Calculated properties

UPtGa₅ in P4/mmm, No. 123 by TM (remark: not the ground state) → calculated E_gap 0.0 eV [experimental value: band gap = 0 eV (a metal, no gap)]
Sc₂VAsO₈ in I4̄, No. 82, -1% uniaxial strain along [001] by LDA → calculated E_gap 2.6 eV
Ta₆CP₅ in Amm2, No. 38 by r2SCAN → calculated E_gap 0.0 eV
Ba₂ZnBi₂ in Ibam, No. 72, -1.2% uniaxial strain along [010] by PBEsol (remark: doubtful: the gap is so narrow that the bands may be crossed or inverted) → calculated E_gap 0.0 eV
RuNi₂Pt₂Pd in P4/mmm, No. 123, +2% biaxial strain in the (001) plane by LDA → calculated E_gap 0.0 eV
KAgPbSe₂ in P2/c, No. 13 by BEEF-vdW → calculated E_gap 1.6 eV
W3MoS7Se, sheet by HSE06 → calculated E_gap 2.2 eV
ordered Cs₀.₂₅Rb₀.₂₅K₀.₅SrBi in I4mm, No. 107, +0.8% biaxial strain in the (001) plane by PBEsol → calculated E_gap 0.6 eV
tetragonal ruthenium sesquisilicide by HSE06 → calculated E_gap 0.9 eV [experimental value: band gap = 0.44 eV (high-temperature, thermal gap)]
Ru2PtNiAl4 in P4mm, on the lattice of Ru2CoNiAl4 by HSE06 → calculated E_gap 0.0 eV
ordered In₀.₄Al₀.₆As₀.₂P₀.₈ in R3m, No. 160 by HSE06 → calculated E_gap 1.5 eV
USn in R3̄m, No. 166 by HSE06 (remark: doubtful: it relaxed to a cell whose proportions differ from the given one's by over 8%) → calculated E_gap 0.0 eV
hcp Co in P63/mmc, spins up-down-up-down by SOGGA → calculated E_gap 0.0 eV [experimental value: Co (P63/mmc): band gap = 0 eV (a metal, no gap)]
TlIrS2 in P63/mmc by HISS → calculated E_gap 0.7 eV
C₂₂H₁₈O₂ in P1̄, No. 2, at 1 GPa by DD-r²SCANH → calculated E_gap 4.3 eV
SnSi₂ in Pmna, No. 53, +1% uniaxial strain along [010] by OFR2 → calculated E_gap 0.0 eV
VIrGe in P4̄2m, No. 111, on the lattice of TaIrGe by optB86b-vdW → calculated E_gap 0.0 eV
NiPtCuAl₃ in Pmm2, No. 25, at 5 GPa by SG4 → calculated E_gap 0.0 eV
HgGaCl₄ in P1̄, No. 2, at 1 GPa by HSE06+D3 → calculated E_gap 3.9 eV
TaVP2O10 in P4mm, at 4 GPa by DD-RSH-CAM → calculated E_gap 4.3 eV
Rb₂CdGeSe₄ in I4̄, No. 82, I-4 order with 100% unlike pairs by HSE06 → calculated E_gap 2.5 eV
Mg₂SnCdSe₄ in C2/m, No. 12, +1.5% biaxial strain in the (010) plane by evGW0@r²SCAN → calculated E_gap 0.9 eV
PNO₂F₆ in C2/m, No. 12, at 0.5 GPa by rev-vdW-DF2 → calculated E_gap 3.3 eV
neodymium tritelluride in Cmcm, No. 63 by rev-vdW-DF2 → calculated E_gap 0.0 eV